{"formula": "La2TiBiO6", "sg": "R3", "case": "at 4 GPa", "xc": "GGA-PBEsol", "cell parameter a [angstrom]": 5.934, "cell length c [angstrom]": 14.21, "mass density [g/cm3]": 7.249, "mean nearest-neighbour distance [angstrom]": 2.085, "smallest first-neighbour distance of titanium [angstrom]": 1.877, "maximum first-shell Ti–neighbour separation r_max [angstrom]": 1.877}
{"formula": "chalcopyrite CuInS2", "sg": "I-42d", "case": "+1.5% uniaxial strain along [110]", "measured": "unstrained CuInS2 (I-42d): a = 5.523, c = 11.125 Å (single crystal, powder X-ray diffraction); unstrained CuInS2 (chalcopyrite, I-42d): density = 4.71 g/cm³", "xc": "GGA-PBEsol", "cell parameter a [angstrom]": 5.530, "cell length c [angstrom]": 10.94, "mass density [g/cm3]": 4.814, "mean nearest-neighbour distance [angstrom]": 2.340, "smallest first-neighbour distance of indium [angstrom]": 2.486, "maximum first-shell In–neighbour separation r_max [angstrom]": 2.490}
{"formula": "GaVC2", "sg": "Cm", "case": "+1.5% biaxial strain in the (001) plane", "xc": "GGA-PBEsol", "cell parameter a [angstrom]": 26.34, "cell parameter along the b axis [angstrom]": 3.327, "cell length c [angstrom]": 5.491, "mass density [g/cm3]": 5.003, "mean nearest-neighbour distance [angstrom]": 1.907, "smallest first-neighbour distance of gallium [angstrom]": 2.007}
{"formula": "Ta3NbN4O4", "sg": "Cm", "xc": "r²SCAN", "cell parameter a [angstrom]": 13.09, "cell parameter along the b axis [angstrom]": 3.862, "cell length c [angstrom]": 6.741, "mass density [g/cm3]": 7.733, "mean nearest-neighbour distance [angstrom]": 1.941, "lattice angle β of the conventional cell [°]": 107.7}